Simulation summary

With SevenNet-l3i5 (machine-learned potential), we obtain for sulfur (space group #65) a volume of 17.0 Å³/atom. As measured, S (Fddd) has a volume of 26.15 Å³/atom (293 K, diffraction).

With PBE, we obtain for Zr3TiO6Se2 (space group Pm) a volume of 15.5 Å³/atom.

With PBEsol, we obtain for In2Ga3Sb5 (space group I-4m2) a volume of 30.8 Å³/atom.

With PBE, we obtain for AgCuAl$_{2}$ (space group #187) (biaxially strained by -0.5% in the (0001) plane) a volume of 15.4 Å³/atom.

With MEAM (force field), we obtain for MnFeCo$_{3}$Ni$_{3}$ (space group #99) a volume of 11.2 Å³/atom.

Calculations on Ag$_{2}$CuSn (space group #6) (biaxially strained by -1.2% in the (001) plane) with PBEsol yield a volume of 16.7 Å³/atom.

Calculations on ordered SnS$_{0.5}$Te$_{0.5}$ (space group #6) with LDA yield a volume of 28.3 Å³/atom.

With MACE-MPA-0 (machine-learned potential), we obtain for Ni2InSb (space group P21) (at 12 GPa) a volume of 15.2 Å³/atom.

Calculations on CoPt$_{2}$Al (space group #156) (at a pressure of 10 GPa) with SevenNet-l3i5 (machine-learned potential) yield a volume of 13.8 Å³/atom.

Calculations on lithium hexafluoroaurate (space group #148) (biaxially strained by +0.8% in the (0001) plane) with r2SCAN yield a volume of 12.3 Å³/atom.

Calculations on L12 Ni$_{3}$Ge with PET-OMat-S (machine-learned potential) yield a volume of 11.4 Å³/atom.

With PBE, we obtain for Cd4Se2STe (space group Pmm2) (-3% uniaxial strain along [100]) a volume of 30.0 Å³/atom.

With PBEsol, we obtain for Pt3Ge (space group Fm-3m) (at 15 GPa) a volume of 14.4 Å³/atom.

Calculations on GeSi$_{2}$ (space group #164) with LDA yield a volume of 20.3 Å³/atom.

Calculations on Co (space group Fd-3m) with PET-OMat-S (machine-learned potential) yield a volume of 11.4 Å³/atom. In the lab, Co (Fm-3m) shows a volume of 11.13 Å³/atom (291 K, diffraction).

Calculations on MgSnCSe (space group #160) (ε_[11$\bar{2}$0] = -2.4%, uniaxial) with RPBE yield a volume of 23.0 Å³/atom.

Calculations on Ni$_{3}$Ga$_{2}$Sn$_{2}$ (space group #8) (ε_[100] = -1%, uniaxial) with LDA yield a volume of 15.2 Å³/atom.

Calculations on MgCdPb$_{2}$O$_{4}$ (space group #107) with rVV10 yield a volume of 18.3 Å³/atom.

Calculations on AgCuAl (space group #156) (ε_[0001] = -1.2%, uniaxial) with EAM (force field) yield a volume of 15.3 Å³/atom.

With PET-OMat-S (machine-learned potential), we obtain for Cu5NiSn2 (space group Amm2) (at 10 GPa) a volume of 13.2 Å³/atom.

Calculations on ScPb$_{2}$SbS$_{6}$ (space group #225) with PBEsol yield a volume of 23.3 Å³/atom.

Calculations on Ba$_{3}$ZrTi$_{2}$O$_{9}$ (space group #38) (ε_[100] = -3%, uniaxial) with PET-MAD-S 1.6 (machine-learned potential) yield a volume of 13.4 Å³/atom.

With PET-OMAD-S (machine-learned potential), we obtain for In$_{2}$GaN$_{3}$ (space group #156) a volume of 14.1 Å³/atom.

Calculations on W$_{3}$VO$_{8}$ (space group #12) with PBEsol yield a volume of 10.7 Å³/atom.